DFT results

LDA predicts that AgAuMg2 (space group Fm-3m, #225) has a mean density of states in a window of roughly ±0.2 eV centred on EF of 0.264 states/eV per atom and an average electron speed at the Fermi level of 12.80 10⁵ m/s.
PBEsol+D3 gives Ca3Se2Te (space group P-3m1, #164) a cell volume per atom of 26.7 Å³/atom.
PBEsol gives Cu2CdSnTe4 (space group I-42m) (remark: without LO-TO splitting) a maximum zone-center phonon frequency (no LO-TO splitting) of 184 1/cm. Experimentally, it has a highest zone-centre phonon of 196 cm⁻¹ (powder, Raman).
r²SCAN predicts that CdPd6Hf (space group P4/mmm, #123) (on the lattice of HfPd6In) has a theoretical electronic band gap of 0.00 eV.
MACE-MPA-0 (machine-learned potential) predicts that RuNiSrGe2 (space group I-4m2, #119) (-1.5% biaxial strain in the (001) plane) has a ΔE vs. the undeformed cell of 2.650 meV atom⁻¹ and an average in-plane normal stress (+ tensile, − compressive) of -1.491 GPa.
rSCAN predicts that Al3In2AuSc3 (space group P-62m, #189) (remark: doubtful: it includes the strain energy of another functional's geometry) has a formation energy of -0.60 eV atom⁻¹.
HSE06 gives Y2SiS (space group R-3m, #166) a lowest Γ-point phonon frequency excluding acoustic modes (imaginary reported as negative) of 132.4 1/cm.
PBEsol+D3(BJ) predicts that ordered Mg0.5Zn0.5O (space group P3m1, #156) (2 + 2 superlattice) has a cell volume per atom of 11.7 Å³/atom.